Computed values

MACE-MPA-0 (machine-learned potential) gives Zn2CoSn intermetallic in P63/mmc, #194 a lowest optical phonon at the zone centre (negative if imaginary) of 66.40 cm⁻¹. HSE06 hybrid DFT predicts that Hg3K3Rb3Te2Se in Imm2, #44 (at 2 GPa) has a theoretical smallest direct gap of 2.545 eV. DFT (PBEsol) predicts that η-Ti3N2 (at 5 GPa) (remark: without LO-TO splitting) has a top optical phonon of 578 cm⁻¹. r2SCAN+D3(BJ) predicts that M'-LuTaO4 in P2/c has a static permittivity of 16.9. Experiment gives it a static permittivity of 16.2 (M'-type fergusonite, P2/a, ceramic, 300 K, infrared reflectivity fit). mBJ predicts that Al2CO in I-42d (-1% uniaxial strain along [100]) has a theoretical band gap of 2.95 eV. DFT (PBEsol) predicts that Al3NPAs in Imm2, #44 has a theoretical band gap of 0.41 eV. DFT-LDA predicts that the lithium strontium copper fluoride LiSrCuF6 in P312, #149 has an elastic constant C44 of 47.27 GPa, a largest spin moment on one atom of 1.037 μB, a Poisson's ratio (Hill average) of 0.341, a longitudinal speed of sound in a polycrystal of 5.200 km/s, a transverse speed of sound in a polycrystal of 2.553 km/s and an elastic Debye temperature of 369.9 K. DFT-LDA predicts that Li2HfCl6 in R-3 (-3% uniaxial strain along [11-20]) has an energy relative to the unstrained cell of 3.322 meV/atom and a uniaxial stress, positive in tension of -1.658 GPa. DFT (PBEsol) gives stannite Cu2CdSiTe4 in I-42m (-3% uniaxial strain along [100]) an energy relative to the unstrained cell of 3.064 meV/atom and a uniaxial stress, positive in tension of -1.157 GPa. DFT-LDA predicts that RbHI2 in C2/c, #15 has a hole mass (harmonic mean over directions) of 0.647 m_e. SevenNet-l3i5 (machine-learned potential) gives the barium tantalum oxide BaTa2O6 in P-31m, #162 a bulk modulus of 95 GPa. PET-OMat-S (machine-learned potential) gives GaSrB2O6 in R-3, #148 a volume of 11.7 Å³ per atom. PET-MAD-S 1.6+D3(BJ) (machine-learned potential) gives BaInBO3F2 in P63/m an elastic constant C44 of 37.04 GPa, a Poisson's ratio (Hill average) of 0.290, a longitudinal speed of sound in a polycrystal of 4.716 km/s, a transverse speed of sound in a polycrystal of 2.566 km/s and an elastic Debye temperature of 361.7 K. DFT (PBEsol) gives Y2Cu3In intermetallic in Cm, #8 a resistivity at 300 K of 53.0 μΩ cm. PBEsol+SOC gives ordered Mo0.5W0.5O2 in P4/mmm, #123 (remark: doubtful: a missing or small moment may come from starting with too little spin, or none) a largest spin moment on one atom of 0.021 μB. HSE06 hybrid DFT predicts that GaInAsP in P-4m2, #115 (-0.75% uniaxial strain along [001]) has a mean transverse strain of 0.250 %. DFT (PBEsol) predicts that Al3NP2 in Imm2, #44 (at 15 GPa) has a lowest optical phonon at the zone centre (negative if imaginary) of 108.5 cm⁻¹. LAK gives Y3Ag2Al intermetallic in P-3m1, #164 a density of states within about 0.2 eV of the Fermi level of 0.677 states/eV per atom. PET-OMat-S (machine-learned potential) gives Ga3BN2P2 in Pm, #6 an elastic Debye temperature of 570.5 K. HSE06 hybrid DFT gives wurtzite BeS in P63mc, #186 (at 8 GPa) a theoretical smallest direct gap of 6.300 eV. TM predicts that In2CdSiO6 in R-3, #148 has a mean electron mass of 0.20 electron masses. AM05 gives the barium palladium phosphide BaPdP in P-6m2, #187 a volume of 23.7 Å³ per atom. r2SCAN meta-GGA gives ordered Ba0.5Sr0.5Te in P4/mmm, #123 (at 2 GPa) a theoretical band gap of 1.92 eV. DFT (PBEsol) predicts that TiRuNiAl intermetallic in F-43m, #216 has a density of states within about 0.2 eV of the Fermi level of 0.736 states/eV per atom, a mean Fermi velocity of 3.295 10⁵ m/s, a Drude plasma energy (mean over directions) of 4.264 eV and a resistivity times mean free path, ρλ (mean over directions) of 9.607 10⁻¹⁶ Ω m².